DFT results

At the r²SCAN level, cadmium hafnate (CdHfO<sub>3</sub>) (Cmcm) (on the lattice of CaHfO3) shows a softest optical mode frequency at q = 0 (negative if unstable) of 38.86 1/cm. At the r²SCAN level, diniobium carbide (Nb<sub>2</sub>C) (P-3m1) (+2.4% biaxial strain in the (10-10) plane, other dimensions held) shows an average nearest-neighbor distance ⟨d<sub>NN</sub>⟩ of 2.203 Å, a shortest Nb–neighbor distance in the first coordination shell of 2.203 Å and a distance from niobium to the furthest atom in its first coordination sphere of 2.232 Å. According to optPBE-vdW, Ga<sub>5</sub>PN<sub>3</sub>Sb (Imm2) has a DOS within ~0.2 eV of E<sub>F</sub> of 0.191 states/eV per atom. According to BEEF-vdW, PbSnSeS (Pmm2) (remark: without LO-TO splitting) has an ω<sub>max</sub>(Γ) of 192 1/cm. At the SevenNet-l3i5 (machine-learned potential) level, TaAgCu<sub>4</sub> (F-43m) shows a modulus of rigidity (Hill average) of 41.25 GPa, a VRH Young's modulus of 114.0 GPa, a stiffness matrix element C11 of 198.9 GPa, a stiffness matrix element C12 of 142.9 GPa, a stiffness matrix element C44 of 53.48 GPa and an isotropic Poisson ratio (VRH) of 0.382. According to DD-r2SCANH, Be<sub>2</sub>Cd<sub>2</sub>ZnHgS<sub>6</sub> (Cm) (+1.5% shear strain between [100] and [010]) has a calculated minimum direct band gap of 2.803 eV. According to r²SCAN, V3Zn6Al2Ga (C2/m) (-2.25% biaxial strain in the (001) plane) (remark: without LO-TO splitting) has an ω<sub>max</sub>(Γ) of 391 1/cm. According to HSE, AlLaAg<sub>2</sub> (R-3m) has a DOS within ~0.2 eV of E<sub>F</sub> of 0.346 states/eV per atom, a mean Fermi speed of 6.879 10⁵ m/s, a modulus of rigidity (Hill average) of 24.89 GPa, a VRH Young's modulus of 66.10 GPa, a stiffness matrix element C11 of 119.2 GPa and a stiffness matrix element C12 of 52.03 GPa. At the SOGGA level, TiIr<sub>2</sub>Al (Fm-3m) shows a DOS within ~0.2 eV of E<sub>F</sub> of 1.208 states/eV per atom and a mean Fermi speed of 2.138 10⁵ m/s. At the HSE level, BaLaCuS2Se (Cmcm) shows a lattice constant a of 4.188 Å, a b lattice parameter of 13.81 Å, a c-axis length of 11.12 Å, a density of 4.984 g/cm^3, an average nearest-neighbor distance ⟨d<sub>NN</sub>⟩ of 2.618 Å and a mean Se–neighbor distance (2 nearest neighbors) of 2.557 Å. According to PET-MAD-S 1.6 (machine-learned potential), RhCu<sub>5</sub> (Cmmm) has a softest optical mode frequency at q = 0 (negative if unstable) of 139.1 1/cm. At the r2SCAN+D3(BJ) level, CO2 (R-3c) (remark: doubtful) shows a volume of 14 Å3/atom. In experiments on CO2 (Pa-3), the volume is 14.82 Å³/atom (150 K, diffraction). At the GGA-PBEsol level, AuPd<sub>3</sub>In<sub>2</sub> (Amm2) shows a softest optical mode frequency at q = 0 (negative if unstable) of 44.06 1/cm, an electron-phonon interaction constant lambda of 0.244 and a 300 K electron mean free path of 15.22 nm. At the GGA-PBEsol level, PtAl<sub>4</sub> (I4/mmm) shows a density of 6.495 g/cm^3, an average nearest-neighbor distance ⟨d<sub>NN</sub>⟩ of 2.730 Å, a lattice constant a of 2.835 Å, a c-axis length of 19.28 Å and a mean bond length between the Pt site and its 12 nearest neighbours of 2.718 Å. At the DFT-LDA level, Cs<sub>2</sub>RbIr<sub>3</sub>S<sub>6</sub> (Cm) shows a mixing enthalpy with respect to R3m CsIrS<sub>2</sub> and R3m RbIrS<sub>2</sub> of 3.638 meV atom⁻¹. According to HSE, RhAg (P-3m1) (on the lattice of RhPd) has a DOS within ~0.2 eV of E<sub>F</sub> of 0.585 states/eV per atom and a mean Fermi speed of 5.769 10⁵ m/s.